Calculated properties

## CaFeF5 (calcium iron fluoride) (C2/c)
r2SCAN+U results
max. AM spin splitting: 0.12 eV
mean altermagnetic spin-splitting energy ⟨ΔE⟩: 0.027 eV
energy of the lowest non-altermagnetic order relative to the lowest altermagnetic order: -0.3 meV per magnetic atom

## Ag5Pb2O6 (silver lead oxide) (P3)
r2SCAN results
average volume per atom: 15.3 Å^3/atom
experiment: Ag5Pb2O6 (P-31m): volume = 15.03 Å³/atom (diffraction)

## intermetallic Co5Pt (P-62m)
r2SCAN results
formation energy from the elements: -0.03 eV per atom

## intermetallic Ca2Ag3Pb (P6/mmm)
r2SCAN results
modulus of rigidity: 17 GPa
elastic modulus (E): 46 GPa

## SmS2 (samarium sulfide) (P21/c)
r2SCAN+rVV10 results
formation energy from the elements: -2.07 eV per atom

## ZnBeS2 (zinc beryllium sulfide) (R3m)
r2SCAN+rVV10 results
theoretical density: 3.41 g cm⁻³
E_coh: 3.98 eV per atom

## Cs2Li2CrSe4 (cesium lithium chromium selenide) (Ibam)
r2SCAN+rVV10 results
theoretical density: 4.24 g cm⁻³
E_hull (compound itself excluded from the hull): 16 meV per atom
E_coh: 3.36 eV per atom

## Rb7Fe2F11 (rubidium iron fluoride) (I4/mmm)
r2SCAN+U results
remark: the magnetic order is undecided
net spin moment: 0.00 μ_B/atom

## intermetallic ReNi2Ir (Pmmn)
r2SCAN results
B0: 308 GPa

## CrB-type NbB
r2SCAN results
net spin moment: 0.00 μ_B/atom

## AgBaPrSe3 (silver barium praseodymium selenide) (Cmcm)
PBE results
remark: 4f moments left out
net spin moment: 0.00 μ_B/atom

## Ba2ZnSb2 (barium zinc antimonide) (Ibam)
r2SCAN+rVV10 results
theoretical density: 5.46 g cm⁻³
E_hull (compound itself excluded from the hull): -58 meV per atom
E_coh: 3.42 eV per atom

## ordered Mg0.6Cd0.4S (C2)
r2SCANh results
formation energy from the elements: -1.34 eV per atom

## intermetallic CaCuBi (P63mc)
r2SCAN results
B0: 44 GPa

## Ga2Te5 (gallium telluride) (I4/m)
r2SCAN+D4 results
net spin moment: 0.00 μ_B/atom

## Al3RhO6 (aluminum rhodium oxide) (R-3)
r2SCAN+rVV10 results
average volume per atom: 9.0 Å^3/atom

## NbMnSi (niobium manganese silicide) (P-62m)
r2SCAN results
B0: 156 GPa

## CsBiF6 (cesium bismuth fluoride) (R-3)
HSE06 results
average volume per atom: 20.5 Å^3/atom
experiment: volume = 18.78 Å³/atom (diffraction)

## PbBrF (P4/nmm)
an optimally tuned hybrid (PBE-based, with a spin-orbit correction) results
computed band gap indirectness (E_dir − Eg) from the optimally tuned hybrid: 0.00 eV

## FeNbI6 (iron niobium iodide) (C2)
r2SCAN+U results
computed smallest valence-to-conduction band separation at the same k-point: 0.47 eV

## LuFeF6 (lutetium iron fluoride) (Fm-3m)
r2SCAN+U results
remark: the magnetic order is undecided
largest atomic magnetic moment: 4.12 μB
μ0M: 0.00 T
ferromagnetic stabilization energy relative to the lowest competing magnetic order: -3 meV per magnetic atom

## Cs4Mn3Br12 (cesium manganese bromide) (Im-3m)
r2SCAN+U results
computed band gap: 0.00 eV

## Li2CaCo2N2 (Cmmm)
r2SCAN results
computed band gap: 0.13 eV

## As2O3 (R3m)
HSE06+D3 results
net spin moment: 0.00 μ_B/atom

## Na3YZnS4 (R3m)
HSE06 results
computed smallest valence-to-conduction band separation at the same k-point: 2.87 eV

## RbTe6 (rubidium telluride) (C2/c)
r2SCAN+rVV10 results
theoretical density: 5.64 g cm⁻³
E_hull (compound itself excluded from the hull): 8 meV per atom
E_coh: 2.58 eV per atom
total density of states (TDOS) at EF: 0.13 per eV per atom

## SrCuSb2 (strontium copper antimonide) (P4/nmm)
the learned potential PET-MAD, at its own relaxed structure and not DFT's results
mean atomic volume of the MLFF-optimized structure: 26.12 Å^3/atom
formation energy ΔEf with structures relaxed and evaluated by a machine-learned interatomic potential: -0.593 eV per atom
machine-learned force field energy above the hull of competing phases at MLFF-optimised geometries: 39 meV per atom

## SrMo2O4 (strontium molybdenum oxide) (P2/c)
r2SCAN+U results
average volume per atom: 14.4 Å^3/atom

## VBrCl2 (C2/c)
r2SCAN+U results
theoretical density: 3.29 g cm⁻³
E_hull (compound itself excluded from the hull): 5 meV per atom

## La4Fe3RuO12 (lanthanum iron ruthenium oxide) (P-1), double counting: fixed, kelvin: 600
PBEsol+DMFT at 600 K with a fixed double counting, paramagnetic results
largest long-lived local moment of the paramagnet along a single axis from dynamical mean-field theory: 3.8 μB
highest DMFT-calculated instantaneous local moment along the quantization axis: 3.93 μB

## RbAl(SO4)2 (P-3m1)
r2SCAN0 results
computed band gap: 8.91 eV

## LiLa2VO6 (R-3)
r2SCAN results
formation energy from the elements: -3.19 eV per atom